Within HSE06, TiAl (P-6m2, #187) is found to have a calculated energy gap of 0.00 eV. As measured, TiAl (phase not stated) has a band gap of 0 eV (metallic, no gap). AlPt (P4/mmm, #123) was studied in HSEsol, where its calculated energy gap equals 0.00 eV. In the lab, AlPt (P213) shows a band gap of 0 eV (a metal, no gap). Li3SbTe4 (I-42m, #121) was studied in B1WC, where its calculated energy gap equals 1.59 eV. B1 TaC (strained +0.75% in shear between [001] and [110]) was studied in HSE06, where its calculated energy gap equals 0.00 eV. wurtzite MgSe (P6_3mc, #186) (ε_biax = +2% in the (0001) plane) was studied in evGW0@PBEsol, where its calculated energy gap equals 4.11 eV. When unstrained MgSe (zinc blende, F-43m) is measured, the band gap is 4.05 eV (300 K). Sc6TaO12 (R-3, #148) was studied in optB88-vdW, where its calculated energy gap equals 0.00 eV. Within PBEsol, Cd3Ga3As3SeS2 (Cm) is found to have a calculated energy gap of 0.40 eV. Mo2Al3 (Fdd2) (on the lattice of Nb2Al3) was studied in MS2, where its calculated energy gap equals 0.00 eV. NaSbO2 (C2/c, #15) was studied in TASK, where its calculated energy gap equals 2.61 eV. Within HSE06, Ti6Si2P (P-62m, #189) is found to have a calculated energy gap of 0.00 eV. Within r²SCAN+SOC, Cs2K3NaH4F2 (C2) (+1.5% biaxial strain in the (001) plane) is found to have a calculated energy gap of 3.52 eV. Pt3Cd (P4/mmm, #123) was studied in HSE06, where its calculated energy gap equals 0.00 eV. ordered In0.25Ga0.75N (R3m, #160) was studied in evGW@r²SCAN, where its calculated energy gap equals 1.84 eV. In experiments on In0.25Ga0.75N (alloy, P63mc), the band gap is 2.55 eV (film, 105 nm, 295 K, optical transmission). Within HSE06+D3(BJ), TaWSe3S (Pm, #6) is found to have a calculated energy gap of 0.00 eV. SrPbSn2O6 (R3) was studied in GLLB-SC, where its calculated energy gap equals 4.36 eV. Within HSE06, Sn2SiGe2 (R3m) (remark: doubtful) is found to have a calculated energy gap of 0.21 eV. Cu2CdSnS2Se2 (C2) (+1.5% biaxial strain in the (001) plane, other dimensions held) was studied in M06-2X, where its calculated energy gap equals 3.58 eV. Within HSE06, Ag2ZnCl4 (I-4) is found to have a calculated energy gap of 3.85 eV. Within r²SCAN0, Sc5YN6 (P2/m, #10) is found to have a calculated energy gap of 1.84 eV. VNi (P2_1/m, #11) (-0.8% [010] uniaxial strain) was studied in HSE12s, where its calculated energy gap equals 0.00 eV. Na2CdPbS2Se2 (Fmm2, #42) was studied in PBEsol, where its calculated energy gap equals 0.22 eV. Within evGW0@r²SCAN, body-centered tetragonal ZnO (+2.4% uniaxial deformation along [001], cell otherwise fixed) is found to have a calculated energy gap of 2.70 eV. Experimentally, unstrained ZnO (hexagonal) has a band gap of 3.2 eV (300 K, direct). SrMgZn2H8 (Cmmm, #65) was studied in HSE06, where its calculated energy gap equals 1.53 eV. ScGaAl2N4 (R3m, #160) (ε_biax = +2.25% in the (0001) plane) was studied in SOGGA, where its calculated energy gap equals 2.51 eV.